First-principles data

formula & space group & system & method & remark & result & observed \\
\hline
tetragonal Zr2PbSnO6 & P4/mmm & - & DFT-PBE & - & volumetric mass density 6.868 g/cm^3; mean nearest-neighbor separation 2.261 Å; a-axis lattice constant 4.180 Å; lattice parameter c 8.361 Å; Sn-site bond length averaged over the 12 nearest neighbours 2.951 Å & - \\
HfTiV2N4 & P2/m & +3% biaxial strain in the (001) plane, other dimensions held & MACE-MPA-0 (machine-learned potential) & - & elastic strain energy 26.60 meV per atom; avg. in-plane stress (+ = tension) 13.62 GPa & - \\
Zn3InGaO6 & R3m & +3.6% uniaxial strain along [1-100] & DFT-PBEsol & - & m_e* 0.18 m0 & unstrained Zn3InGaO6 (R-3m): electron mass 0.2 m_e (Seebeck coefficient against carrier density) \\
CuPt-type In0.5Ga0.5P & - & - & DFT-PBE & without LO-TO splitting & ω_max(Γ) 338 1/cm & In0.5Ga0.5P (alloy, F-43m): highest zone-centre phonon 372 cm⁻¹ (infrared transmission) \\
monoclinic ordered Hf0.5Ti0.5 & C2 & - & DFT-PBEsol & - & enthalpy of formation 0.02 eV per atom & - \\
tetragonal ordered Hf0.5Zr0.5S2 & I-4m2 & 5 GPa & WC & - & computed energy gap 0.00 eV & - \\
tetragonal TiZrLi4Si2O10 & P4mm & - & PW91+U & - & m_e* 1.93 m0 & - \\
tetragonal Ta2O5 & I4/mmm & - & SCAN & - & computed energy gap 2.02 eV & Ta2O5 (Amm2): band gap 4.0 eV (powder, diffuse reflectance) \\
tetragonal ZnPbTe2 & P-4m2 & - & DFT-r2SCAN & - & m_e* 0.24 m0 & - \\
trigonal ordered GaP0.5Sb0.5 & P3m1 & - & BLYP & - & density of electronic states g(E) within roughly 0.2 eV on either side of the Fermi level 0.069 states/eV per atom & - \\
GaGeSiO6 & P2 & -1.5% biaxial strain in the (010) plane & DFT (LDA) & - & a-axis lattice constant 5.161 Å; lattice parameter b 6.052 Å; lattice parameter c 5.207 Å; volumetric mass density 3.090 g/cm^3; mean nearest-neighbor separation 1.663 Å; distance from silicon to the closest atom in its first coordination shell 1.602 Å & - \\
SnSiO4 & P21/c & +2% uniaxial strain along [100], other dimensions held & DFT-PBEsol & - & hole effective mass m_h* harmonically averaged over directions 1.429 m0; elastic strain energy 3.990 meV per atom; uniaxial tensile stress (negative in compression) 6.955 GPa & - \\
tetragonal CrKCs2F7 & P4/mbm & - & PBE+U & - & enthalpy of formation -2.94 eV per atom & - \\
AgCuBr2 & R-3m & - & GFN1-xTB (tight binding) & - & lowest zone-center optical phonon frequency (negative if imaginary) 50.67 1/cm & - \\
AlN & F-43m & - & GW (G0W0@PBE) & - & computed energy gap 4.63 eV & band gap 5.34 eV (zinc blende, indirect) \\
trigonal ordered MoSe1.5Te0.5 & P3m1 & under biaxial strain of +1% in the (0001) plane, other dimensions fixed & PBE+D3(BJ) & - & m_e* 0.56 m0 & - \\
tetragonal BiAu & P4/mmm & - & DFT-PBEsol & doubtful & mean nearest-neighbor separation 3.117 Å & - \\
monoclinic GeSSe & C2 & C2 ordering & PET-OMAD-S (machine-learned potential) & - & polycrystalline shear modulus in the Voigt-Reuss-Hill approximation 11.12 GPa; Hill-averaged Young's modulus 27.47 GPa; frequency of the highest optical mode at Γ in the computed cell 379.4 1/cm; energy per atom referenced to the I212121 atomic arrangement 2.054 meV per atom; ν_H 0.235; longitudinal sound velocity v_l (polycrystalline) 2.816 km/s & - \\
hexagonal AlGaMn2O5 & P63/mmc & - & PBE+U & - & enthalpy of formation -2.29 eV per atom & - \\
trigonal ordered InSe0.75S0.25 & P3m1 & - & PBE+D3(BJ) & - & lowest zone-center optical phonon frequency (negative if imaginary) 18.11 1/cm & - \\
orthorhombic HgCd2MgTe4 & Amm2 & - & PET-MAD-S 1.6 (machine-learned potential) & - & B_0 38 GPa & - \\
MoReS2Te2 & Imm2 & +2.4% biaxial strain in the (001) plane, other dimensions held & PET-OMAD-S (machine-learned potential) & - & elastic strain energy 10.98 meV per atom; avg. in-plane stress (+ = tension) 3.233 GPa & - \\
HfSTe & - & atomically thin sheet, biaxial strain ε_∥ = +0.75% & DFT-PBE & doubtful & electron affinity 5.21 eV & - \\
monoclinic IrPt5Co2Si8 & Cm & - & DFT-r2SCAN & doubtful: it includes the strain energy of another functional's geometry & enthalpy of formation -0.66 eV per atom & - \\